{"compound": "Ba2VSi2O8", "space_group": "P4bm", "method": "r²SCAN+U", "calculated Eg^dir [eV]": 2.42}
{"compound": "MgBe4TeSe4", "space_group": "P21, #4", "method": "HSEsol", "calculated Eg^dir [eV]": 3.99, "bandgap calculated with spin–orbit coupling (SOC) [eV]": 3.53, "formation energy with respect to competing phases [meV atom⁻¹]": 61}
{"compound": "baddeleyite-type TaON", "method": "DFT-HSE06", "calculated Eg^dir [eV]": 3.36, "experimental value": "smallest direct gap 2.67 eV (powder, optical)"}
{"compound": "cubic MgZrF6", "method": "DFT-HSE06", "calculated Eg^dir [eV]": 9.23, "density ρ [g/cc]": 2.99}
{"compound": "Rb2NaNiF6", "space_group": "I4/mmm, #139", "method": "r²SCAN+U", "calculated Eg^dir [eV]": 1.20}
{"compound": "zinc-blende CuCl", "space_group": "F-43m", "method": "DFT-HSE06", "calculated Eg^dir [eV]": 2.41, "experimental value": "band gap 3.4 eV"}
{"compound": "Na2S", "space_group": "P63/mmc, #194", "method": "DFT-HSE06", "calculated Eg^dir [eV]": 2.80}
{"compound": "RbNaGa2H4", "space_group": "P21/m, #11", "method": "DFT-HSE06", "calculated Eg^dir [eV]": 1.71}